Computed values

According to SevenNet-0 (machine-learned potential), NaAc2OsSe6 [Fm-3m] has an atomic volume of 26.2 Å³ per atom.
At the PBE0 level, ordered CsLaTe0.5Se1.5 [P3m1, trigonal] (biaxial ε_∥ = +2%, (11-20) plane) shows a theoretical smallest direct gap of 3.433 eV.
According to r2SCAN, Zr2CoZn [P4/mmm, tetragonal] (remark: not the ground state; doubtful) has a DOS within ~0.2 eV of E_F of 0.725 states/eV per atom and an average electron speed at the Fermi level of 3.241 10⁵ m/s.
At the v2-sregTM level, Au4Ni3 [Cm, monoclinic] shows a DOS within ~0.2 eV of E_F of 0.901 states/eV per atom, a spin polarization ratio near the Fermi energy of -57.34 % and a maximum site-projected spin moment of 0.538 μ_B.
According to HSE06, Cs2MnCl5Br [I4mm] (spins 120° spiral) has a maximum site-projected spin moment of 3.302 μ_B and an energy relative to the ferromagnetically initialized state of -3.318 meV per Mn atom.
At the r2SCAN level, Co2Zn2CdSn [Amm2, orthorhombic] shows a DOS within ~0.2 eV of E_F of 0.491 states/eV per atom.
At the r2SCAN level, HfNbF6 [P4/mmm] (P4/mmm order with 33% unlike pairs) (remark: doubtful) shows a total-energy difference E − E(ordered Fm-3m) of 16.64 meV/atom.
At the r2SCAN level, W3Co4Ag [P3m1, trigonal] (remark: doubtful: it includes the strain energy of another functional's geometry) shows a formation energy per atom of 0.43 eV atom⁻¹.
According to PBEsol, Zr2Si [P4/nmm, tetragonal] has an atomic volume of 19.0 Å³ per atom. Experiment gives Zr2Si (I4/mcm) a volume of 19.39 Å³/atom (diffraction).
At the r2SCAN+SOC level, Cs2UO4 [Cmmm, orthorhombic] (ε = +3% along [100], all other strain components zero) shows a theoretical smallest direct gap of 1.993 eV.
At the PET-OMat-S (machine-learned potential) level, Ga2Al5Bi7 [R3m, rhombohedral] (remark: without LO-TO splitting) shows a highest Γ-point phonon frequency of 281 cm⁻¹.
According to LDA, S [P3_121, trigonal] (remark: doubtful: it relaxed to a cell whose proportions differ from the given one's by over 8%; without LO-TO splitting) has a highest Γ-point phonon frequency of 437 cm⁻¹. Measurements on S (Fddd) find a highest zone-centre phonon of 476.8 cm⁻¹ (vibrational spectroscopy below 20 K).
At the GW (G0W0 from PBEsol) level, ScPt2Al [Fm-3m, cubic] shows a DOS within ~0.2 eV of E_F of 0.396 states/eV per atom and an average electron speed at the Fermi level of 8.176 10⁵ m/s.
At the r2SCAN level, HfRuBr6 [P-31m, trigonal] (remark: doubtful) shows a hole effective mass (harmonic mean over directions) of 6.694 m0.
According to HSE06, ZnTl3AsSe4 [P1, triclinic] (biaxial ε_∥ = +0.5%, (001) plane) has a theoretical smallest direct gap of 0.773 eV, a strain energy of 0.216 meV/atom and an average of the two in-plane principal stresses (tension taken as positive) of 0.265 GPa.
According to PBEsol, U3O8 [P-31m, trigonal] (+5.4% shear, axes [1-100] and [11-20]) has a total magnetic moment per atom of 0.18 μ_B/atom.
At the vdW-DF3-opt1 level, Ga4AlBN4Sb2 [Cm, monoclinic] shows a DOS within ~0.4 eV of E_F of 0.166 states/eV per atom.
At the WC level, Ba2NiF6 [P-3m1, trigonal] shows a total magnetic moment per atom of 0.22 μ_B/atom.
At the r2SCAN level, LaPdGa2Si [I4mm, tetragonal] shows a formation energy per atom of -0.80 eV atom⁻¹.
According to rev-vdW-DF2, GeBiS [C2/m, monoclinic] (with the lattice vectors of GeSbS) has a DOS within ~0.2 eV of E_F of 0.178 states/eV per atom.
At the LDA level, Al2GeSe [I-42d, tetragonal] (remark: doubtful: it includes the strain energy of another functional's geometry) shows a formation energy per atom of -0.34 eV atom⁻¹.
According to PBEsol, WFeRu6 [P4/mmm] (remark: not the ground state) has a formation energy per atom of 0.09 eV atom⁻¹.
At the SCAN level, ordered Ir2Mg0.5Zn0.5Ti [I4/mmm, tetragonal] shows a DOS within ~0.2 eV of E_F of 0.095 states/eV per atom.
At the AM05 level, Hg3Al2Se6 [R3, rhombohedral] (remark: doubtful: it includes the strain energy of another functional's geometry) shows a formation energy per atom of -0.51 eV atom⁻¹.
According to LAK, Na6CdSn2 [C2/m, monoclinic] (biaxial ε_∥ = -3%, (100) plane) has a DOS within ~0.2 eV of E_F of 0.114 states/eV per atom.
According to vdW-DF, PtCu3 [Pm-3m] (+2% biaxial strain in the (110) plane, other dimensions held) (remark: doubtful) has an average electron speed at the Fermi level of 6.010 10⁵ m/s.
At the PBEsol level, CdZn5S6 [R3, rhombohedral] shows a hole effective mass (harmonic mean over directions) of 0.416 m0.
According to rVV10, C3H12AlN [R3m, rhombohedral] (biaxial ε_∥ = +2.4%, (11-20) plane) has an atomic volume of 9.1 Å³ per atom.
According to r2SCAN, SrZn2YTe4 [P2/m, monoclinic] has a Debye characteristic temperature from elastic data of 153.2 K.
According to r2SCAN-L, Co2As [I4/mmm, tetragonal] has an atomic volume of 12.9 Å³ per atom. Experiment gives Co2As (P-62m) a volume of 12.40 Å³/atom (diffraction).
According to PBEsol+DMFT, Mn23C6 [Fm-3m, cubic] (under 1.5 GPa pressure) has a largest long-lived d-shell local moment in the paramagnetic state of 1.077 μ_B, a largest instantaneous d-electron local moment of 2.294 μ_B and a mass enhancement m*/m of 1.703.
According to r2SCAN, Mo15Sn2Se19 [R-3c] (-1% biaxial strain in the (0001) plane) has an a of 9.661 Å, a unit-cell parameter c of 59.22 Å, a volumetric mass density of 6.613 g/cc, a ⟨d_NN⟩ of 2.572 Å, a distance from selenium to the closest atom in its first coordination shell of 2.529 Å and a longest Se bond length in the first coordination shell of 2.779 Å.